B3PW91 gives monoclinic CrGaNb2O8 (C2/m) a net magnetization of 0.25 Bohr magnetons per atom. rev-vdW-DF2 predicts that rhombohedral NiWF6 (R-3) has a net magnetization of 0.00 Bohr magnetons per atom. PBEsol+SOC gives cubic Sc2IrCo (Fm-3m) a net magnetization of 0.06 Bohr magnetons per atom. PBEsol+SOC gives rhombohedral LaBiRuAlO6 (R3) (pressurized to 3 GPa) a net magnetization of 0.10 Bohr magnetons per atom. PBEsol+SOC predicts that tetragonal ZnSm2Y (P4mm) (lattice fixed to that of MgSm2Y) has a net magnetization of 3.31 Bohr magnetons per atom. HSE06 predicts that Ca2Co3Au (R-3m) (-1% biaxial strain in the (10-10) plane) has a net magnetization of 0.72 Bohr magnetons per atom. PBEsol gives tetragonal NdInO (P4/nmm) a net magnetization of 1.09 Bohr magnetons per atom. HSE03 gives tetragonal MnBeGeSiAs4 (I-4) a net magnetization of 0.62 Bohr magnetons per atom. PBEsol+SOC predicts that tetragonal PdCo8 (I4/mmm) (+3% (001) biaxial strain) has a net magnetization of 1.53 Bohr magnetons per atom. PBEsol predicts that monoclinic Na2CoSnO4 (P2/m) has a net magnetization of 0.38 Bohr magnetons per atom. LDA gives cubic VRhSb (F-43m) a net magnetization of 0.33 Bohr magnetons per atom. HSE06 gives tetragonal TbRu2B2 (I4/mmm) a net magnetization of 1.22 Bohr magnetons per atom. r²SCAN gives monoclinic CoNi3 (C2/m) a net magnetization of 0.99 Bohr magnetons per atom. In the lab, Co0.25Ni0.75 (alloy, fcc, Fm-3m) shows a saturation moment per atom of 0.876 μB (298 K). PBEsol predicts that CrNi5 (P-62m) has a net magnetization of 0.13 Bohr magnetons per atom. SCAN+rVV10 gives MnAl (Pm-3m) (-1% biaxial strain in the (111) plane) a net magnetization of 1.63 Bohr magnetons per atom. r²SCAN+rVV10 gives tetragonal MgMnNi4Au2N2 (I4/mmm) (-1% (100) biaxial strain) (remark: not the ground state) a net magnetization of 0.38 Bohr magnetons per atom. HSE06 predicts that orthorhombic Y2Mn2CoNiGe4 (C222) (remark: doubtful: the cell isn't fully relaxed) has a net magnetization of 1.04 Bohr magnetons per atom. r²SCAN predicts that BaCaV2Ni2Sb4 (C222) has a net magnetization of 0.31 Bohr magnetons per atom. WC predicts that cubic CrMn2Ru (Fm-3m) (lattice fixed to that of CrMn2Ni) (remark: doubtful: a control may not isolate what it is meant to, or may not be quite as described) has a net magnetization of 1.00 Bohr magnetons per atom. LDA predicts that orthorhombic FeIn2 (Fmmm) (remark: not the ground state) has a net magnetization of 0.00 Bohr magnetons per atom. vdW-DF2 gives trigonal CaRhPtO6 (P312) a net magnetization of 0.33 Bohr magnetons per atom. WC gives orthorhombic YCo2SiAs (Fmm2) a net magnetization of 0.23 Bohr magnetons per atom. revTPSS predicts that rock salt chromium monocarbide (+1.6% (110) biaxial strain) has a net magnetization of 0.85 Bohr magnetons per atom. PBEsol predicts that cubic CaMnCr4Se8 (F-43m) (uniaxial [111] strain of +1%, laterally clamped) has a net magnetization of 1.21 Bohr magnetons per atom. vdW-DF-C09 predicts that rhombohedral NiSnF6 (R-3) (remark: doubtful: it relaxed to a cell whose proportions differ from the given one's by over 8%) has a net magnetization of 0.25 Bohr magnetons per atom. r²SCAN predicts that orthorhombic MnNi5 (Cmmm) has a net magnetization of 1.17 Bohr magnetons per atom. BEEF-vdW predicts that cubic Sr6AlFeO2 (Fm-3m) (uniaxial [111] strain of -1.5%, laterally clamped) has a net magnetization of 0.10 Bohr magnetons per atom. TASK gives monoclinic CaMnBr4Cl2 (C2) a net magnetization of 0.38 Bohr magnetons per atom. r²SCAN predicts that tetragonal MnCo2Pd (P4mm) (remark: doubtful: it relaxed to a cell whose proportions differ from the given one's by over 8%) has a net magnetization of 2.01 Bohr magnetons per atom. PBEsol gives rhombohedral GdYIr3Ga (R3m) a net magnetization of 1.17 Bohr magnetons per atom. r²SCAN+rVV10 gives tetragonal PdPt5Fe2 (I4/mmm) (remark: not the ground state) a net magnetization of 1.17 Bohr magnetons per atom. mBEEF predicts that tetragonal SrRuO3 (SRO) (I4/mcm) (uniaxial strain ε = -1% along [001]) has a net magnetization of 0.40 Bohr magnetons per atom. In the lab, SrRuO3 (Pnma) shows a net moment of 0.324 μB/atom (roughly, extrapolated to 0 K, by SQUID magnetometry, on a single crystal).